AsRbTe<sub>2</sub> in R3m
functional: PET-OMAD-S (machine-learned potential)
remark: without LO-TO splitting
highest-frequency Γ mode without LO–TO splitting: 173 cm^-1

SnTa<sub>3</sub> in Pm-3n, under uniaxial strain of -1.5% in the [111] direction
functional: r²SCAN-L
atomic volume: 18.7 Å3/atom
experiment: unstrained SnTa3 (Pm-3n): volume = 18.36 Å³/atom (diffraction)

Ca<sub>3</sub>LaPd<sub>2</sub>Zn<sub>4</sub> in C2
functional: DFT-PBEsol
crystal density: 5.687 g/cm^3
mean nearest-neighbour distance: 2.734 Å
unit-cell parameter a: 6.811 Å
cell parameter along the b axis: 9.245 Å
c-axis lattice parameter: 6.818 Å
conventional-cell β: 93.77 degrees

Al<sub>3</sub>In<sub>3</sub>NP<sub>5</sub> in P3m1, under uniaxial strain of +1.5% in the [1-100] direction
functional: GFN1-xTB (tight binding)
E<sub>strain</sub>: 1.236 meV per atom
σ (uniaxial, tension positive): 1.226 GPa

CsRbSeZn in F-43m
functional: r²SCAN+D3(BJ)-ATM
softest optical mode frequency at q = 0 (negative if unstable): 50.85 cm^-1
average high-frequency dielectric constant: 5.845
directionally averaged long-wavelength refractive index: 2.418
double refraction (n<sub>e</sub> − n<sub>o</sub>): 0.000

ZrTiZnGa in I-4m2
functional: DFT-HSE06
remark: without LO-TO splitting
highest-frequency Γ mode without LO–TO splitting: 252 cm^-1

Sr3NiO4 in R-3c
functional: RS-DDH
largest on-site spin moment: 1.465 μ_B

Al<sub>2</sub>SSi in I-42d
functional: DFT-PBEsol
θ<sub>D</sub> from the mean sound velocity: 463.4 K

InMgF3 in Pm-3m
functional: mBJ
calculated E<sub>g</sub>: 3.46 eV

CuRu in P4mm
functional: vdW-DF
atomic volume: 13.7 Å3/atom

CNNbV in P-6m2
functional: DFT-HSE06
calculated E<sub>g</sub>: 0.00 eV

Zn4GaGe in Pmmm
functional: PET-OMat-S (machine-learned potential)
remark: doubtful: it relaxed to a cell whose proportions differ from the given one's by over 8%
softest optical mode frequency at q = 0 (negative if unstable): 23.01 cm^-1

LaPtCu2 in R3m
functional: DFT-r2SCAN
ΔE<sub>f</sub>: -0.54 eV per atom

LaScAl2 in Fm-3m
functional: DFT-r2SCAN
intrinsic resistivity at 300 K: 30.7 uOhm cm

AlCOY in P6<sub>3</sub>mc
functional: DFT-r2SCAN
atomic volume: 13.4 Å3/atom

N<sub>3</sub>VW<sub>2</sub> in Cm, at the lattice parameters of TaW<sub>2</sub>N<sub>3</sub>
functional: DFT-PBEsol
intrinsic resistivity at 300 K: 24.2 uOhm cm